Simulation summary

DFT-PBEsol gives AlSr (C2/m, monoclinic) a DOS within ~0.4 eV of E_F of 0.740 states/eV per atom.

SG4 predicts that a V_Hf× center in Ni2HfSi2 (P4/nmm, tetragonal) (40 atoms per supercell) has a DOS within ~0.4 eV of E_F of 0.490 states/eV per atom.

hybrid DFT (HSE06) predicts that Cu6Zn2Au3 (C2/m, monoclinic) has a DOS within ~0.4 eV of E_F of 0.220 states/eV per atom and a formation energy referenced to the C2/m phases of Au3Cu8 and Au3Zn8 of -48.34 meV/atom.

DFT (LDA) gives a Se_Te× center in TiHfSe2Te2 (P-3m1, trigonal) (54 atoms per supercell) a DOS within ~0.4 eV of E_F of 0.511 states/eV per atom.

DFT (LDA) gives a CuRuMo2(110) slab (P4mm, tetragonal) (t_film = 9.0 Å) a computed E_g of 0.00 eV.

DFT-PBEsol gives an Au_Ag center (site 3 of 7) in Al3Ag7 (Pm, monoclinic) (1 in every 28 substituted) (remark: doubtful) a DOS within ~0.4 eV of E_F of 0.243 states/eV per atom.

DFT-PBEsol gives a Hf_Ca center (next to 3 Ga, 7 In and 3 Pt) in GaIn3Pt2Ca2 (Cm, monoclinic) (1 in every 8 substituted) a DOS within ~0.4 eV of E_F of 0.424 states/eV per atom.

WC gives HgCd2ZnLa4Si4 (C2, monoclinic) (remark: doubtful: it includes the strain energy of another functional's geometry) a ΔH_f of -0.57 eV/atom.

DFT (r2SCAN) gives In substituting for Pb in Rb4PbBr6 (R-3c) (1 in 4) an energy of substitution of 0.90 eV.

hybrid DFT (HSE06) gives an InZnRhSr(11-20) slab (R3m, rhombohedral) (t_film = 6.6 Å) a computed E_g of 0.00 eV.

PET-MAD-S 1.6 (machine-learned potential) gives SrPdTe (P-6m2) a C44 of 25.03 GPa, a Voigt-Reuss-Hill Poisson ratio ν_VRH of 0.290, a polycrystalline longitudinal elastic wave velocity v_l of 3.835 km s⁻¹, a transverse acoustic velocity v_T in polycrystalline form of 2.085 km s⁻¹ and an elastic Debye temperature θ_D of 231.8 K.

hybrid DFT (HSE06) gives a Ge_As center (site 3 of 3) in NiRh3La2As4 (P-4m2, tetragonal) (Ge doping level: 25%) a DOS within ~0.4 eV of E_F of 0.450 states/eV per atom.

HISS+SOC gives a Zn2Pb3S2Te3(010) slab (Cm, monoclinic) (t_film = 4.1 Å) a conduction band minimum below the vacuum level of 3.72 eV.

r2SCAN+D3(BJ)-ATM predicts that As substituting for S (3-fold site) in LaCuS2 (P21/c) (1 in 16) has a net spin magnetic moment per cell of 1 μ_B and a maximum site-projected spin moment of 0.214 μ_B.

hybrid DFT (HSE06) predicts that Sr2Sb2O2S3 (C2/m, monoclinic) has a computed E_g of 1.67 eV. Measurements on Sr2Sb2O2S3 (P21/c) find a band gap of 2.44 eV (powder, diffuse reflectance).

hybrid DFT (HSE06) predicts that Sc6YSe7S (Pmm2, orthorhombic) (widely separated impurity pair) (remark: doubtful: it includes the strain energy of another functional's geometry) has a pair interaction energy (negative = attractive) of 0.360 eV.

r2SCAN-L gives Bi substituting for Sn in PbCdSn2Te4 (P-1) (1 in 8) (remark: doubtful: the cells may differ in a second way, such as a distortion that only some of them made, so their differences needn't come from the stated change) a computed widest band gap in the vicinity of the Fermi level of 0.207 eV.

DFT (r2SCAN) predicts that a NaCl-type tin arsenide(110) slab (t_film = 16.2 Å) has a DOS within ~0.2 eV of E_F of 0.381 states/eV per atom.

HISS gives the (101) surface of WMo8 (I4/mmm) (8.9 Å film) (remark: doubtful: it includes the strain energy of another functional's geometry) a surface energy per unit area of 3.92 J m-2.

sX-LDA predicts that a RbSb(001) slab (P212121, orthorhombic) (t_film = 12.7 Å) has a conduction band minimum below the vacuum level of 1.50 eV.

MACE-MPA-0 (machine-learned potential) predicts that a neutral Rh vacancy in RhCo5Pt2 (I4/mmm) (32-atom cell, from the pure elements) has an energy of formation of 1.61 eV.

r2SCAN+rVV10 predicts that a V_Br× center (site 2 of 2) in MnPbNa2Br6 (R3, rhombohedral) (30 atoms per supercell) has a net spin magnetic moment per cell of 16 μ_B and a maximum site-projected spin moment of 4.603 μ_B.

DFT-PBEsol predicts that Ga2Fe6B (P31m, trigonal) has a DOS within ~0.4 eV of E_F of 0.746 states/eV per atom, a spin polarization around the Fermi energy of -31.21 % and a maximum site-projected spin moment of 2.313 μ_B.

MS0 gives a two-dimensional crystal of InSbO3 (R-3, rhombohedral) (1L) a conduction band minimum below the vacuum level of 2.14 eV.

DFT (r2SCAN) predicts that a Zn2Ag2Ca(100) slab (I4/mmm, tetragonal) (t_film = 8.3 Å) has an average nearest-neighbour interatomic distance of 2.667 Å, a film thickness measured between the outermost atomic centers of 6.567 Å and a shortest nearest-neighbor distance of 2.399 Å.

optB88-vdW gives a Cu_S center (site 1 of 3) in ZrS3 (zirconium trisulfide) (P21/m, monoclinic) (1 in every 24 substituted) a computed electronic gap between occupied and empty levels of 0.000 eV.

MS-B86bl predicts that a two-dimensional crystal of Sn3TiS2Se6 (Cm, monoclinic) (1L) (remark: doubtful: it includes the strain energy of another functional's geometry) has a ΔH_f of -0.51 eV/atom.

hybrid DFT (HSE06) predicts that a Zn2BeTe3(100) slab (Imm2, orthorhombic) (t_film = 8.4 Å) has a VBM depth below vacuum of 5.77 eV.

DFT (r2SCAN) predicts that a Cl_Se center in TaCu2LiSe4 (P-42m, tetragonal) (1 in every 16 substituted) has a unit-cell edge length a of 5.648 Å, a unit-cell edge length c of 6.307 Å, an average nearest-neighbor distance at the 4-coordinate dopant site of 2.674 Å and a ΔV/V (per-atom volumes) of 0.416 %.

optPBE-vdW predicts that a Pt3Ba(11-20) slab (R-3m, rhombohedral) (t_film = 6.8 Å) has a work function Φ of 4.08 eV.

DFT (r2SCAN) predicts that a Sr_Zn× center in ZnPtSr (P4/nmm, tetragonal) (24-atom supercell, elemental reference states) has an energy of formation of 1.12 eV.

DFT (r2SCAN) gives a Ni_Zn center in stannite ZnCu2SiTe4 (I-42m, tetragonal) (1 in every 4 substituted) an energy of substitution of 1.00 eV.